Simulation summary

PBE+D3(BJ) predicts that hafnium oxide (P-3m1) has a V/N of 14.1 Å3/atom. In the lab, HfO2 (P21/c) shows a volume of 11.53 Å³/atom (diffraction). DFT (PBE) gives Ga2NAs (P3m1) (under biaxial strain of +1% in the (10-10) plane, other dimensions fixed) a near-Fermi-level density of states (DOS, window half-width ≈ 0.2 eV) of 0.150 states/eV per atom, a mean Fermi velocity ⟨vF⟩ of 3.862 10⁵ m/s, a strain energy per atom of 2.161 meV/atom and a mean in-plane stress σ∥ (positive = tensile) of 1.980 GPa. DFT (PBEsol) gives rhombohedral bismuth (R-3m) (+1.5% (0001) biaxial strain) an a of 4.592 Å, a lattice parameter c of 11.43 Å, a calculated density of 9.979 g/cc, an average nearest-neighbor distance of 3.096 Å, a minimum distance from Bi to its nearest neighbors of 3.096 Å and a longest Bi bond length in the first coordination shell of 3.451 Å. When unstrained Bi (A7, R-3m) is measured, the density is 9.79 g/cm³ (298 K). When unstrained Bi (trigonal, hexagonal axes, R-3m) is measured, a = 4.537, c = 11.838 Å. DFT (PBEsol) predicts that TiBiFe2O6 (R3) has a net magnetization of 0.01 Bohr magnetons per atom. DFT (r2SCAN) gives Mo2CB (R-3m) a V/N of 10.8 Å3/atom. r2SCAN+rVV10 predicts that 3C-silicon carbide has a calculated energy gap of 1.68 eV. When it is measured, the band gap is 2.39 eV (3C, 298 K). PET-OMat-S (machine-learned potential) gives Ca2Ti2MnO8 (C2/m) (+2% (001) biaxial strain) (remark: without LO-TO splitting) a top zone-centre optical mode of 642 cm^-1. optB86b-vdW gives fcc silver a V/N of 17.1 Å3/atom. Experimentally, it has a volume of 17.05 Å³/atom (293 K, diffraction). HSEsol predicts that hafnium silicate (Cmmm) (in the GeSiO4 lattice) has a calculated minimum direct energy gap of 3.522 eV. LDA (VWN) predicts that Zr4CrC2N3 (I4/mmm) (in the Zr4TiC2N3 lattice) has a near-Fermi-level density of states (DOS, window half-width ≈ 0.2 eV) of 0.289 states/eV per atom, a spin polarisation in the vicinity of the Fermi level of 14.40 % and a highest spin moment of any atom of 2.482 μ_B. DFT (PBEsol) gives cadmium sulfate (Cmcm) (in the CaSO4 lattice) a lowest optical phonon frequency at Γ (imaginary shown as negative) of 43.80 cm^-1, a ⟨ε∞⟩ of 3.164 and a polarization-averaged long-wavelength refractive index of 1.779. PET-OMat-S (machine-learned potential) gives MnNi3F8 (P2/m) (-1.6% (001) biaxial strain) a V/N of 11.9 Å3/atom.